First-principles data

Compound & Symmetry & Case & lab value & Functional & Result \\
\hline
lead palladium telluride PbPdTe & P2$_{1}$3 & - & - & r2SCAN+rVV10 & formation energy per atom -0.39 eV atom⁻¹ \\
tungsten ruthenium boride W$_{2}$RuB & Cmcm & - & - & r²SCAN & ρ 15.71 g/cc; signed distance to the hull of all other phases (positive above) 97 meV/atom; cohesive energy (E$_{coh}$) 7.22 eV atom⁻¹; DOS at the Fermi level 0.53 per eV per atom \\
ZnNa$_{5}$SiP & P$\bar{6}$m2 & - & - & LAK & atomic volume 21.4 Å³ per atom \\
TaI4Br & I4 & - & - & r2SCAN+D4 & atomic volume 41.8 Å³ per atom \\
lithium indium gallium sulfide Li$_{2}$InGaS$_{4}$ & Pc & - & - & r2SCAN+rVV10 & ρ 3.21 g/cc; signed distance to the hull of all other phases (positive above) 0 meV/atom; cohesive energy (E$_{coh}$) 3.81 eV atom⁻¹ \\
lutetium bismuth selenide LuBiSe$_{3}$ & R3m & - & - & r2SCAN+rVV10 & ρ 7.41 g/cc; signed distance to the hull of all other phases (positive above) 36 meV/atom; cohesive energy (E$_{coh}$) 4.26 eV atom⁻¹ \\
MnCo3NiAl3 & R-3m & - & - & PBE & ρ 6.56 g/cc; signed distance to the hull of all other phases (positive above) 13 meV/atom; cohesive energy (E$_{coh}$) 4.73 eV atom⁻¹; DOS at the Fermi level 0.45 per eV per atom \\
potassium tetrafluoroferrate(III) & Cmcm & - & - & HSE06 & calculated E$_{g}$^dir 4.96 eV; ρ 3.03 g/cc; signed distance to the hull of all other phases (positive above) -23 meV/atom \\
strontium cadmium iodide SrCd$_{2}$I$_{6}$ & P$\bar{3}$m1 & - & - & HSE06+D3 & formation energy per atom -1.06 eV atom⁻¹ \\
La-Ni-Zn compound La$_{13}$Ni$_{2}$Zn$_{4}$ & Immm & - & - & r²SCAN & magnetization M 0.00 μB/atom \\
lanthanum iridium tin germanide LaIr$_{2}$SnGe & P4/nmm & - & - & r²SCAN & shear modulus of elasticity 54 GPa; E 145 GPa \\
Zr-Mn-Fe compound ZrMnFe & Imma & - & - & PBEsol & ρ 8.11 g/cc; DOS at the Fermi level 0.90 per eV per atom \\
GeB$_{4}$O$_{8}$ & C2/c & compare: mixture & - & LDA against the same mixture & formation energy with respect to competing phases (LDA) 113 meV/atom \\
potassium chromium telluride KCrTe$_{2}$ & P$\bar{3}$m1 & - & - & r²SCAN & atomic volume 29.7 Å³ per atom \\
cesium lead arsenide CsPbAs & R3m & - & - & r2SCAN+rVV10 & B$_{0}$ 25 GPa \\
Bi$_{2}$Br$_{3}$F$_{3}$ & P1 & no spin & - & PBE & formation energy per atom -1.54 eV atom⁻¹ \\
barium lanthanum uranium oxide Ba$_{2}$LaUO$_{6}$ & P2$_{1}$/c & - & - & r²SCAN & shear modulus of elasticity 48 GPa; E 127 GPa \\
CdPt3O6 & Cmmm & - & - & HSE06 & formation energy per atom -0.70 eV atom⁻¹ \\
cesium copper vanadium sulfide Cs$_{2}$CuVS$_{4}$ & Fddd & no spin & - & PBE & calculated E$_{gap}$ 1.25 eV \\
lutetium scandium cobalt carbide Lu$_{2}$ScCoC$_{4}$ & Immm & - & - & r²SCAN & magnetization M 0.00 μB/atom \\
sodium cadmium chloride Na$_{2}$CdCl$_{4}$ & Pbam & - & - & HSE06 & calculated E$_{gap}$ 5.12 eV \\
PdBa$_{2}$TeO$_{6}$ & Fm$\bar{3}$m & - & - & r²SCAN & formation energy per atom -1.90 eV atom⁻¹ \\
CrYGeO$_{5}$ & C2/c & - & - & r2SCAN+U & atomic volume 11.7 Å³ per atom \\
Li2TiGeO5 & P1 & - & - & r²SCAN & ρ 3.78 g/cc; cohesive energy (E$_{coh}$) 5.37 eV atom⁻¹ \\
cesium copper nickel sulfide Cs$_{4}$CuNiS$_{4}$ & I222 & - & - & r²SCAN & formation energy per atom -0.97 eV atom⁻¹ \\
Gd-Ni-Zn compound GdNiZn & Pnma & - & - & PBE & shear modulus of elasticity 26.6 GPa; E 72 GPa \\
bismuthyl fluoride & I4/m & - & BiOF (zavaritskite, P4/nmm): density = 9.21 g/cm³ (calculated from X-ray cell) & PBE & ρ 6.43 g/cc; signed distance to the hull of all other phases (positive above) 100 meV/atom; cohesive energy (E$_{coh}$) 3.97 eV atom⁻¹ \\
InSc2NaS4 & No. 166 & - & - & r2SCAN+rVV10 & atomic volume 21.1 Å³ per atom \\
potassium lead oxide K$_{4}$PbO$_{4}$ & I$\bar{4}$ & no spin & K4PbO4 (P-1): volume = 20.79 Å³/atom (diffraction) & PBE & atomic volume 25.7 Å³ per atom \\
copper platinum sulfide Cu$_{2}$Pt$_{3}$S$_{4}$ & P2$_{1}$/c & - & - & HSE06 & calculated E$_{g}$^dir 1.05 eV \\
magnesium molybdate & F$\bar{4}$3m & - & MgMoO4 (C2/m): volume = 13.23 Å³/atom (293 K, diffraction) & PBE & atomic volume 26.6 Å³ per atom \\
CdLaAsO & P4/nmm & - & - & HSE06 & calculated E$_{g}$^dir 1.92 eV \\